DFT (r2SCAN) predicts that RuPtNi3Al5 (space group P4mm) has a lattice constant a of 2.962 Å, a lattice parameter c of 14.36 Å, a D<sub>calc</sub> of 8.001 g/cm3, a mean NN distance of 2.519 Å and a closest atom–atom distance of 2.490 Å.
DFT (PBEsol) predicts that a sheet of BiTeCl (space group P63mc) (2 layers) has a m<sub>h</sub>* (harmonic average over directions) of 1.423 m_0.
HSE12 predicts that a (001) slab of orthorhombic LuSn<sub>2</sub> (space group Cmcm) (slab thickness = 10.6 Å) has a calculated bandgap of 0.0 eV.
hybrid DFT (HSE06) predicts that a (110) slab of orthorhombic ordered Cd<sub>0.5</sub>Zn<sub>0.5</sub>S (space group Pmc2<sub>1</sub>) (slab thickness = 3.4 Å) has an electron affinity χ of 3.1 eV.
DFT (r2SCAN) predicts that monoclinic Ti<sub>3</sub>MoSi<sub>4</sub> (space group Pm) has a lattice constant a of 4.956 Å, a cell length b of 3.653 Å and a lattice parameter c of 6.413 Å.
GAM gives orthorhombic YbNi<sub>2</sub>P<sub>2</sub> (space group Fmmm) a V/N of 13 Å³/atom.
optB88-vdW gives a (100) slab of orthorhombic AgAlS<sub>2</sub> (space group Pna2<sub>1</sub>) (slab thickness = 16.4 Å) (remark: doubtful: it includes the strain energy of another functional's geometry) a surface energy γ of 0.6 J m-2.
DFT (PBEsol) predicts that InGa3As2Sb2 (space group Cm) has a G<sub>Hill</sub> of 30.78 GPa, a Young's modulus (Voigt–Reuss–Hill average) of 77.99 GPa, a Hill-averaged Poisson ratio of 0.267 and a theoretical Vickers hardness (H<sub>v</sub>, empirical model) of 4.648 GPa.
hybrid DFT (HSE06) gives a sheet of NiS2 (space group P21/c) (1 layer) a calculated bandgap of 2.5 eV. Experimentally, bulk NiS2 (cubic pyrite, Pa-3) has a band gap of 0.3 eV (300 K, optical studies).
DFT (r2SCAN) gives BaPtIn2 (space group P21/m) a N(E) within ~0.4 eV of E<sub>F</sub> of 0.423 states/eV per atom.
DFT (PBEsol) predicts that a (110) slab of orthorhombic Cr<sub>3</sub>CAs (space group Cmcm) (slab thickness = 11.2 Å) (remark: not the ground state; doubtful) has a N(E) within ~0.2 eV of E<sub>F</sub> of 0.910 states/eV per atom, a spin polarization around the Fermi energy of -3.63 % and a largest on-site spin moment of 1.942 μB.
hybrid DFT (HSE06) predicts that hexagonal CaAu<sub>6</sub>Zn<sub>6</sub> (space group P6/mmm) has a N(E) within ~0.4 eV of E<sub>F</sub> of 0.290 states/eV per atom.